Compound	Space group	Case	observed	Method	Remark	Result
orthorhombic IrYSi	Pnma, orthorhombic	-	-	r2SCAN+rVV10	-	formation enthalpy -1.14 eV/atom
tetragonal VCu$_3$O$_4$	I-42m, tetragonal	-	-	r2SCAN meta-GGA	-	calculated density 5.53 g/cc; energy relative to the most stable decomposition products 53 meV per atom; cohesive energy 4.81 eV/atom
monoclinic PdNdNaO$_3$	C2/m, monoclinic	neutral O vacancy	-	r2SCAN meta-GGA	4f moments left out	change in total cell magnetization due to one vacancy 0.00 Bohr magnetons
orthorhombic Sn$_2$Rh$_2$Sc(010) surface	Pmmn, orthorhombic	-	-	r2SCAN meta-GGA	-	E$_{vac}$ − E$_F$ 4.00 eV
Sr24Hf5SnO36	P-3	-	-	r2SCAN meta-GGA	-	formation enthalpy -3.14 eV/atom
orthorhombic ZnLaCsS$_3$	Cmcm, orthorhombic	-	-	HSE06 hybrid DFT	-	theoretical E$_g$^dir 3.72 eV
monoclinic ordered Na$_{1.5}$Li$_{0.5}$Ga$_2$Se$_3$	C2/m, monoclinic	-	-	r2SCAN+rVV10	-	magnetic moment 0.00 μB per atom
Ta4C3	R3m	-	-	r2SCAN+rVV10	-	mean atomic volume 12.2 Å³/atom
rhombohedral Sc$_4$Ba$_3$O$_9$	R-3, rhombohedral	-	-	r2SCAN meta-GGA	-	calculated density 5.30 g/cc; energy relative to the most stable decomposition products -15 meV per atom; cohesive energy 6.51 eV/atom
tetragonal Er$_2$Ba$_3$O$_5$Te	P4/mmm, tetragonal	-	-	r2SCAN meta-GGA	4f moments left out	magnetic moment 0.00 μB per atom
Hf2MoIr	Fm-3m	-	-	r2SCAN meta-GGA	-	mean atomic volume 17.5 Å³/atom
trigonal Mo$_2$ZrO$_8$	P-3m1, trigonal	-	-	optB86b-vdW	-	theoretical band gap 3.14 eV
tetragonal ZnCa$_4$O$_5$	I4, tetragonal	-	-	HSE06 hybrid DFT	-	theoretical band gap 4.94 eV
hexagonal Ta$_5$Si$_3$N	P6$_3$/mcm, hexagonal	-	-	r2SCAN meta-GGA	-	modulus of elasticity in shear 134 GPa; Young's modulus 339 GPa
tetragonal ordered Mg$_{0.5}$Hg$_{0.5}$SiP$_2$	I-4, tetragonal	-	-	HSE06 hybrid DFT	-	theoretical E$_g$^dir 2.21 eV; theoretical E$_{gap}$ with SO coupling 2.19 eV; calculated density 4.02 g/cc; energy relative to the most stable decomposition products -5 meV per atom
AlZr$_3$C$_2$ MAX phase	P6$_3$/mmc, hexagonal	-	-	DFT (PBEsol)	-	bulk modulus K 152 GPa
hexagonal Cu$_5$Si	P-62m, hexagonal	-	-	r2SCAN meta-GGA	-	bulk modulus K 167 GPa
tetragonal V$_3$Si	P4$_2$/n, tetragonal	-	V3Si (Pm-3n): volume = 13.03 Å³/atom (diffraction)	r2SCAN meta-GGA	-	mean atomic volume 13.3 Å³/atom
tetragonal InAu$_5$Cu$_2$	I4/mmm, tetragonal	-	-	r2SCAN meta-GGA	-	surface energy of the most stable facet and termination 0.60 J/m2
monoclinic AlCoCe	C2/m, monoclinic	-	-	r2SCAN meta-GGA	-	formation enthalpy -0.47 eV/atom
triclinic ordered Zr$_{0.875}$Ti$_{0.125}$O$_2$	P1, triclinic	-	-	r2SCAN meta-GGA	-	modulus of elasticity in shear 84 GPa; Young's modulus 209 GPa
cubic BeTe	F-43m, cubic	-	-	the study of doping limits (r2SCAN, against HSE06's band edges)	-	n-type doping limit (E$_{CBM}$ − E$_F$) 0.63 eV; p-type Fermi-level pinning energy above the valence-band maximum -0.96 eV
trigonal TiZrTe$_3$	P-31c, trigonal	-	-	r2SCAN+rVV10	-	formation enthalpy -0.99 eV/atom
BiCd2AlO6	P21/c	-	-	an optimally tuned hybrid with spin-orbit coupling	-	theoretical band gap 2.42 eV
rhombohedral U$_2$YO$_7$	R-3m, rhombohedral	-	-	r2SCAN meta-GGA	-	mean atomic volume 12.8 Å³/atom
orthorhombic ordered FeGa$_{0.5}$Al$_{0.5}$	Pmmm, orthorhombic	-	-	r2SCAN meta-GGA	-	formation enthalpy -0.13 eV/atom
monoclinic CdCu$_2$GeTe$_3$Se	Cm, monoclinic	Cr replacing Cu	-	the study of a defect (r2SCAN+rVV10, along one configuration coordinate)	-	defect luminescence FWHM at room temperature 0.13 eV
orthorhombic PtUGe	Pnma, orthorhombic	-	-	r2SCAN meta-GGA	-	formation enthalpy -0.86 eV/atom
tetragonal GaPt$_4$Ni$_3$	I4/mmm, tetragonal	-	-	r2SCAN meta-GGA	-	mean atomic volume 13.4 Å³/atom
orthorhombic Cu$_5$Pt$_5$Sr$_2$	Pmmm, orthorhombic	-	-	r2SCAN meta-GGA	-	formation enthalpy -0.54 eV/atom
orthorhombic CoMnGe(100) surface	Pnma, orthorhombic	-	-	r2SCAN meta-GGA	-	surface energy γ 1.56 J/m2
tetragonal Cd$_2$OTe	I-42d, tetragonal	-	-	HSE06 hybrid DFT	-	theoretical band gap 0.48 eV